When molybdenum diarsenide (#12) ((010)-plane biaxial strain: -2%) is calculated with r2SCAN meta-GGA, the lattice constant a is 8.890 Å, the lattice constant b is 3.379 Å, the lattice constant c is 7.589 Å, the density is 8.214 g/cm³, the mean distance to the nearest neighbour is 2.518 Å and the shortest distance from Mo to its first shell of neighbours is 2.552 Å. When MoAs2 (monoclinic OsGe2-type, C2/m) is measured, a = 9.062, b = 3.296, c = 7.715 Å (C12/m1 setting, powder XRD, on the paper's own axes). When In₂SnGeO₇ (#8) is calculated with HSE06 hybrid DFT, the lattice constant a is 6.629 Å, the lattice constant b is 8.998 Å, the lattice constant c is 5.211 Å, the density is 5.810 g/cm³, the mean distance to the nearest neighbour is 1.879 Å and the β of the conventional cell is 101.4 °. When GeIBr₂ (#12) is calculated with HSE06+D3, the lattice constant a is 7.241 Å, the lattice constant b is 12.04 Å, the lattice constant c is 8.204 Å, the density is 3.544 g/cm³, the mean distance to the nearest neighbour is 2.345 Å and the β of the conventional cell is 109.6 °. When Cu2HgSiS3Se (Cm) is calculated with DFT (PBEsol), the lattice constant a is 7.780 Å, the lattice constant b is 7.759 Å, the lattice constant c is 6.455 Å, the density is 5.622 g/cm³, the mean distance to the nearest neighbour is 2.251 Å and the β of the conventional cell is 126.4 °. We ran DFT (PBEsol) on BaPtAs₂ (#63) and found that its lattice constant a is 4.642 Å, its lattice constant b is 17.04 Å, its lattice constant c is 4.610 Å, its density is 8.785 g/cm³ and its mean distance to the nearest neighbour is 2.740 Å. In the lab, it shows a = 4.66, b = 17.119, c = 4.608 Å (X-ray diffraction, on the paper's own axes). We ran r2SCAN meta-GGA on Ir7Hg (Fm-3m) (-1.5% biaxial strain in the (111) plane) and found that its lattice constant a is 7.770 Å, its density is 21.91 g/cm³, its mean distance to the nearest neighbour is 2.723 Å, its shortest distance from Hg to its first shell of neighbours is 2.723 Å, its longest distance from Hg to its first shell of neighbours is 2.770 Å and its strain normal to the (111) plane is 1.051 %. We ran r2SCAN meta-GGA on cubic barium titanium oxide and found that its lattice constant a is 3.994 Å, its density is 6.078 g/cm³ and its mean distance to the nearest neighbour is 2.162 Å. In the lab, BaTiO3 (Pm-3m) shows a = 3.996 Å (cubic perovskite) and a density of 6.02 g/cm³ (cubic). When xenon (#194) (under an applied pressure of 1.5 GPa) is calculated with HSE06+D3, the lattice constant a is 4.170 Å, the lattice constant c is 6.820 Å, the density is 4.246 g/cm³ and the mean distance to the nearest neighbour is 4.170 Å. As measured, Xe (solid, Fm-3m) at ambient pressure has a density of 3.77 g/cm³ (solidified gas). We ran HSE06+D3 on C8H9NOS (P-1) and found that its lattice constant a is 5.761 Å, its lattice constant b is 8.196 Å, its lattice constant c is 9.648 Å, its density is 1.387 g/cm³, its mean distance to the nearest neighbour is 1.146 Å and its shortest distance from S to its first shell of neighbours is 1.666 Å. We ran r2SCAN meta-GGA on α-tungsten (uniaxial [111] strain of -0.75%) and found that its lattice constant a is 3.169 Å, its density is 19.18 g/cm³, its mean distance to the nearest neighbour is 2.727 Å, its shortest distance from W to its first shell of neighbours is 2.727 Å, its longest distance from W to its first shell of neighbours is 2.750 Å and its mean transverse strain is 0.203 %. Experimentally, unstrained W (Im-3m) has a = 3.16 Å (powder, Debye-Scherrer X-ray diffraction). Experimentally, unstrained W (cubic, Im-3m) has a density of 19.3 g/cm³. We ran DFT (PBEsol) on NaLiSn₂Cl₆ (#146) and found that its lattice constant a is 7.032 Å, its lattice constant c is 18.26 Å, its density is 3.059 g/cm³ and its mean distance to the nearest neighbour is 2.616 Å. We ran HSE06 hybrid DFT on Ca2LaTaO6 (R-3) and found that its lattice constant a is 5.919 Å, its lattice constant c is 14.27 Å, its density is 5.706 g/cm³ and its mean distance to the nearest neighbour is 2.104 Å. When PbSrPBr (#160) (uniaxial [1-100] strain of +0.5%) is calculated with r²SCAN+rVV10, the lattice constant a is 4.263 Å, the lattice constant c is 23.64 Å, the density is 5.449 g/cm³, the mean distance to the nearest neighbour is 2.948 Å, the shortest distance from P to its first shell of neighbours is 2.841 Å and the longest distance from P to its first shell of neighbours is 3.032 Å. We ran HSE06 hybrid DFT on MgHg₂STe₂ (#8) and found that its lattice constant a is 14.75 Å, its lattice constant b is 4.478 Å, its lattice constant c is 6.250 Å, its density is 6.318 g/cm³, its mean distance to the nearest neighbour is 2.612 Å and its β of the conventional cell is 114.9 °. When La4PSbAs2 (Cmmm) (-2.25% biaxial strain in the (001) plane) is calculated with r2SCAN meta-GGA, the lattice constant a is 8.659 Å, the lattice constant b is 12.23 Å, the lattice constant c is 4.487 Å, the density is 6.000 g/cm³, the mean distance to the nearest neighbour is 3.031 Å and the shortest distance from Sb to its first shell of neighbours is 3.146 Å. When Fr₂PtH₄ (#139) is calculated with HSE06 hybrid DFT, the lattice constant a is 6.403 Å, the lattice constant c is 8.840 Å, the density is 5.911 g/cm³ and the mean distance to the nearest neighbour is 2.100 Å. We ran r2SCAN meta-GGA on Ag₁₂NiIn₃ (#123) and found that its lattice constant a is 4.177 Å, its lattice constant c is 16.20 Å, its density is 9.977 g/cm³, its mean distance to the nearest neighbour is 2.877 Å, its shortest distance from Ni to its first shell of neighbours is 2.766 Å and its longest distance from Ni to its first shell of neighbours is 2.953 Å. When Nb3CoNi2Si3 (P3m1) (+0.5% biaxial strain in the (0001) plane) is calculated with r2SCAN meta-GGA, the lattice constant a is 3.836 Å, the lattice constant c is 10.61 Å, the density is 6.624 g/cm³, the mean distance to the nearest neighbour is 2.376 Å, the shortest distance from Co to its first shell of neighbours is 2.336 Å and the longest distance from Co to its first shell of neighbours is 2.473 Å. We ran r2SCAN meta-GGA on TaTiW₄ (#12) (uniaxial [010] strain of +0.8%) and found that its lattice constant a is 10.14 Å, its lattice constant b is 3.204 Å, its lattice constant c is 6.342 Å, its density is 16.35 g/cm³, its mean distance to the nearest neighbour is 2.732 Å and its shortest distance from Ti to its first shell of neighbours is 2.791 Å. When C₄H₅N₃O₂ (#1) (under an applied pressure of 4 GPa) is calculated with r²SCAN+D3(BJ), the lattice constant a is 3.476 Å, the lattice constant b is 5.398 Å, the lattice constant c is 6.087 Å, the density is 1.904 g/cm³, the mean distance to the nearest neighbour is 1.168 Å and the shortest distance from H to its first shell of neighbours is 1.076 Å. In the lab, C4H5N3O2 (P1) shows a = 3.898, b = 5.723, c = 6.267 Å (single crystal, 104.8 K, single-crystal X-ray diffraction, on the paper's own axes). When Nb8Ta3AlMo4 (Pm-3m) is calculated with r2SCAN meta-GGA, the lattice constant a is 6.509 Å, the density is 10.22 g/cm³ and the mean distance to the nearest neighbour is 2.814 Å. When Ti₃VS₃Se₅ (#156) (uniaxial [1-100] strain of +1.5%) is calculated with rev-vdW-DF2, the lattice constant a is 3.418 Å, the lattice constant c is 24.44 Å, the density is 4.650 g/cm³, the mean distance to the nearest neighbour is 2.498 Å, the shortest distance from V to its first shell of neighbours is 2.415 Å and the longest distance from V to its first shell of neighbours is 2.434 Å. We ran HSE06 hybrid DFT on RaMnTeO₆ (#149) (under an applied pressure of 6 GPa) and found that its lattice constant a is 5.053 Å, its lattice constant c is 5.816 Å, its density is 6.516 g/cm³ and its mean distance to the nearest neighbour is 1.978 Å. When Ni₂CuAl (#123) is calculated with DFT (PBEsol), the lattice constant a is 3.646 Å, the lattice constant c is 3.354 Å, the density is 7.746 g/cm³ and the mean distance to the nearest neighbour is 2.477 Å. We ran r2SCAN meta-GGA on Ti₃Co₂Cu₂ (#139) (under an applied pressure of 3 GPa) and found that its lattice constant a is 3.020 Å, its lattice constant c is 20.19 Å, its density is 7.009 g/cm³ and its mean distance to the nearest neighbour is 2.539 Å. When HfZrNi₂Au (#65) ((001)-plane biaxial strain: +1%) is calculated with r2SCAN meta-GGA, the lattice constant a is 9.938 Å, the lattice constant b is 9.957 Å, the lattice constant c is 3.261 Å, the density is 12.02 g/cm³, the mean distance to the nearest neighbour is 2.585 Å and the shortest distance from Hf to its first shell of neighbours is 2.595 Å. When Ti₃ZnN₂ (#194) is calculated with r2SCAN meta-GGA, the lattice constant a is 3.029 Å, the lattice constant c is 17.98 Å, the density is 5.508 g/cm³ and the mean distance to the nearest neighbour is 2.186 Å. We ran r2SCAN meta-GGA on In₄B₃P₇ (#44) (under an applied pressure of 3 GPa) and found that its lattice constant a is 3.619 Å, its lattice constant b is 25.43 Å, its lattice constant c is 5.518 Å, its density is 4.634 g/cm³, its mean distance to the nearest neighbour is 2.151 Å and its shortest distance from P to its first shell of neighbours is 1.974 Å. We ran r²SCAN+D3(BJ) on Hf₃TiS₂Se₆ (#156) and found that its lattice constant a is 3.670 Å, its lattice constant c is 24.27 Å, its density is 6.577 g/cm³ and its mean distance to the nearest neighbour is 2.593 Å. We ran r2SCAN meta-GGA on Ta₂NbN₃ (#174) and found that its lattice constant a is 5.215 Å, its lattice constant c is 2.915 Å, its density is 12.02 g/cm³, its mean distance to the nearest neighbour is 2.081 Å, its shortest distance from N to its first shell of neighbours is 2.036 Å and its longest distance from N to its first shell of neighbours is 2.182 Å. When Mg₂Cd₃AgCu₂ (#21) is calculated with r2SCAN meta-GGA, the lattice constant a is 5.833 Å, the lattice constant b is 8.182 Å, the lattice constant c is 5.813 Å, the density is 7.432 g/cm³ and the mean distance to the nearest neighbour is 2.862 Å. We ran DFT (PBE) on NdNi₄Sn₂ (#140) and found that its lattice constant a is 7.691 Å and its lattice constant c is 7.939 Å.